Compound; Space group; observed; Method; Volume [Å³/atom]
KZrSe2F; P21/m; -; DFT (r2SCAN); 25.5
HfSn2S6; P-31m; -; rVV10; 23.7
PtCoNi2Si2; P4mm; -; hybrid DFT (HSE06); 11.7
CaMg2Tl4Al2; C2/m; -; MACE-MPA-0 (machine-learned potential); 25.7
MgZn3Ag2F10; Cm; -; hybrid DFT (HSE06); 13.2
CaMgLa4S6; P2/m; -; DFT-PBEsol; 23.1
rutile WO2; P42/mnm; WO2 (P21/c): volume 11.09 Å³/atom (diffraction); r²SCAN+SOC; 11.0
TbNbO4; C2/c; volume 12.99 Å³/atom (296 K, diffraction); MACE-MPA-0 (machine-learned potential); 12.9